Computed values

We ran r2SCAN on CaPdAs (space group Pnma, no. 62) and found that its mean atomic volume is 19.7 Å3/atom.
When RbK2Li(SO4)2 (space group P-3m1) is calculated with r2SCAN, the formation enthalpy is -2.03 eV atom⁻¹.
When NaLaS2 (space group Fd-3m, no. 227) is calculated with PBEsol, the mean linear thermal expansion coefficient at 300 K (full QHA, PBEsol) is 20.5 ×10⁻⁶ K⁻¹ and the absolute ratio of negative- to positive-Grüneisen mode contributions to thermal expansion at 300 K (PBEsol) is 1 %.
We ran r2SCAN+rVV10 on LiBaBiTe (space group I4/mmm, no. 139) and found that its formation enthalpy is -1.29 eV atom⁻¹.
We ran HSE06 on BaTl (space group Pm-3m, no. 221) and found that its mean atomic volume is 39.4 Å3/atom.
When K2SiAs2 (space group Ibam, no. 72) is calculated with r2SCAN+rVV10, the calculated min. direct gap is 1.61 eV.
When Th6Pd5Au3 (space group R3, no. 146) is calculated with PBE, the mean atomic volume is 23.7 Å3/atom.
When Os2Au3GaAl2 (space group P4/mmm, no. 123) is calculated with PBEsol, the resistivity ρ at 300 K is 11.4 micro-ohm cm.
When K4AgBr5 (space group I4/m, no. 87) is calculated with r2SCAN+rVV10, the magnetic moment per atom is 0.00 μB/atom.
We ran HSE06 on Ba(N3)F (space group P63/mmc, no. 194) and found that its calculated min. direct gap is 4.99 eV.
When CrB-type CaSi (space group Cmcm, no. 63) is calculated with r2SCAN, the width of the hyperbolic energy window is 0.00 eV, the C* value in CIELAB colour space is 6, the L* is 69, the a* is -5, the b* value is -3 and the smallest eigenvalue of the plasma frequency tensor is 1.91 eV.
When Na2CdBi (space group Fm-3m, no. 225) is calculated with r2SCAN, the formation enthalpy is -0.26 eV atom⁻¹.
When Sr6Si2NH (space group P4/m) is calculated with r2SCAN, the mh* along the heaviest direction is 1.45 m₀, the vertical energy spacing from the valence band edge to the next band below is 0.00 eV, the minimum energy separation to the next conduction band for states near the CBM is 0.00 eV, the minimum energy spacing between the highest and second-highest valence bands near the band edge is 0.00 eV and the mean effective mass m* of the heavier charge carrier is 0.54 m₀.
We ran HSE06 on CaGa2As2 (space group R-3m, no. 166) and found that its calculated bandgap energy is 0.41 eV.
We ran r2SCAN+rVV10, averaged at 300 K on Ga2Te5 (space group I4/m, no. 87) and found that its average hole effective mass is 0.49 m₀.
When La2CBr (space group R-3m) is calculated with r2SCAN, the magnetic moment per atom is 0.00 μB/atom.
When Ca2CuZn (space group Pmma, no. 51) is calculated with r2SCAN+rVV10, the magnetic moment per atom is 0.00 μB/atom.
When TeI2Br (space group C2/m, no. 12) is calculated with r2SCAN+D4, the magnetic moment per atom is 0.00 μB/atom.
We ran r2SCAN on Sr2AlSbO6 (space group I4/m) and found that its mean atomic volume is 11.7 Å3/atom.
We ran r2SCAN on chalcopyrite CdSiAs2 (space group I-42d, no. 122) and found that its mean atomic volume is 23.9 Å3/atom.
We ran PBEsol, for the best-conducting or the mean polarisation on Li2Ga3 (space group P4/mbm, no. 127) (wavelength: 300, thickness: 10) (remark: above a zero of ε1 at 4.07 eV that is too damped to count) and found that its lowest plasmon excitation energy (polarization-averaged or polarized along the best-conducting direction) is 13.12 eV.
When YIr2Si2 (space group I4/mmm, no. 139) is calculated with PBEsol, the resistivity of a square wire of width 8 nm at 300 K is 20.8 micro-ohm cm.
We ran r2SCAN on Ni(OH)2 (space group Cm, no. 8) and found that its mean atomic volume is 7.4 Å3/atom. In the lab, Ni(OH)2 (P-3m1) shows a volume of 7.80 Å³/atom (293 K, diffraction).
When ScCuSi (space group Pnma, no. 62) is calculated with PBE, the magnetic moment per atom is 0.00 μB/atom.
When ZnIBr (space group P3m1, no. 156) is calculated with r2SCAN+rVV10, the ρ_calc is 4.78 g/cm³, the formation energy with respect to competing phases is 210 meV/atom and the cohesive energy Ec is 2.17 eV atom⁻¹.
When TlPb3 (space group Pm-3m, no. 221) is calculated with r2SCAN, the formation enthalpy is 0.00 eV atom⁻¹.
We ran r2SCAN on CsAuS2 (space group P4/mbm) and found that its mean atomic volume is 29.6 Å3/atom.
When InSnCl3 (space group Cmc21, no. 36) is calculated with r2SCAN+rVV10 with independent particles and HSE06's gap, at long wavelengths, the static birefringence Δn (IPA) is 0.034 and the static refractive index in the independent-particle approximation is 2.24.
When LiYCu2Al2 (space group Cmmm) is calculated with PBEsol, the resistivity ρ at 300 K is 18.1 micro-ohm cm.
We ran Boltzmann equation in PET-OMat (on a structure that the potential relaxed and DFT didn't) on La2CeO4F2 (space group I4/mmm, no. 139) (temperature: 300) and found that its average κL at 300 K (MLIP, BTE) is 3.90 W m-1 K-1, its κph at 300 K along the most thermally conductive direction, from the BTE using a machine learning potential (MLP) is 4.70 W m-1 K-1, its MLIP-BTE phonon thermal conductivity at 300 K, minimised over all directions is 2.30 W m-1 K-1, its κL anisotropy (max/min) at 300 K from the phonon BTE with an ML potential is 2.06, its mean phonon thermal conductivity κph at 300 K for isotopically pure material (Boltzmann transport, machine-learned force field) is 3.90 W m-1 K-1 and its average phonon linewidth-to-frequency ratio at 300 K from the Boltzmann transport equation with a machine-learned interatomic potential is 5.0 %.
We ran r2SCAN+rVV10 with independent particles and HSE06's gap, where absorption reaches 1 per μm on KAuCl3 (space group C2/m, no. 12) (remark: by direct transitions alone, 0.04 eV above the indirect gap) and found that its E(α = 1 μm⁻¹) is 1.41 eV.
We ran r2SCAN on Nb6B2C (space group P-31m, no. 162) and found that its formation enthalpy is -0.38 eV atom⁻¹.